Cs2AuH2 in R-3m / r2SCAN+rVV10 / density 3.54 g/cm³ / energy above competing phases 103 meV/atom / cohesive energy 2.22 eV/atom / states at Fermi level 0.49 per eV per atom
MgNiCrO4 in P4_122 / r2SCAN+U / density 4.59 g/cm³ / energy above competing phases 56 meV/atom
B2TeF6 in P3_1 / r2SCAN+rVV10 / density 2.89 g/cm³ / cohesive energy 4.92 eV/atom
K2Na3In4I9 in I4/mmm / r2SCAN+rVV10 / density 4.14 g/cm³ / energy above competing phases 44 meV/atom / cohesive energy 2.66 eV/atom
Zr3C2Bi3 in C2/m / r²SCAN / density 8.57 g/cm³ / energy above competing phases 81 meV/atom / cohesive energy 5.50 eV/atom / states at Fermi level 0.30 per eV per atom
K16N15ClO16F32 in Cm / r2SCANh / density 2.26 g/cm³
Zr12Sn2RuO28(AsO4) in I-42m / r²SCAN / density 6.22 g/cm³ / cohesive energy 6.76 eV/atom
Bi5Nb2O12 in C2/m / r²SCAN / density 8.32 g/cm³ / energy above competing phases 111 meV/atom / cohesive energy 4.87 eV/atom
Nb2PtSe6 in P-3m1 / r²SCAN / density 6.63 g/cm³ / energy above competing phases 23 meV/atom / cohesive energy 4.54 eV/atom / states at Fermi level 0.29 per eV per atom
BaHI in P4/nmm / r2SCAN+rVV10 / density 5.16 g/cm³ / energy above competing phases -51 meV/atom / cohesive energy 3.47 eV/atom; vs measured: density = 4.8 g/cm³ (PbClF type, 298 K)
Ti5HgPbB8 in P3m1 / r²SCAN / density 7.32 g/cm³ / energy above competing phases 53 meV/atom / cohesive energy 5.94 eV/atom / states at Fermi level 0.33 per eV per atom
BiMg3I3 in I4132 / r2SCAN+rVV10 / density 5.06 g/cm³ / energy above competing phases 83 meV/atom / cohesive energy 2.58 eV/atom
PdCu8Sn3 in Cmcm / r²SCAN / density 9.40 g/cm³ / energy above competing phases 46 meV/atom / cohesive energy 3.79 eV/atom / states at Fermi level 0.29 per eV per atom
wurtzite LiF in P63mc / r²SCAN / density 2.19 g/cm³ / energy above competing phases 32 meV/atom / cohesive energy 4.37 eV/atom; vs measured: LiF (Fm-3m): cohesive energy = 4.46 eV per atom (with the zero-point energy taken out); LiF (NaCl type, Fm-3m): density = 2.64 g/cm³
Al8Sb2Te9 in P21 / r²SCAN / density 4.41 g/cm³ / energy above competing phases 34 meV/atom / cohesive energy 3.32 eV/atom
B1 CaO / r2SCAN+rVV10 / density 3.41 g/cm³ / energy above competing phases -976 meV/atom / cohesive energy 5.81 eV/atom; vs measured: density = 3.34 g/cm³ (cubic, 298 K), cohesive energy = 5.5 eV per atom (from formation heats)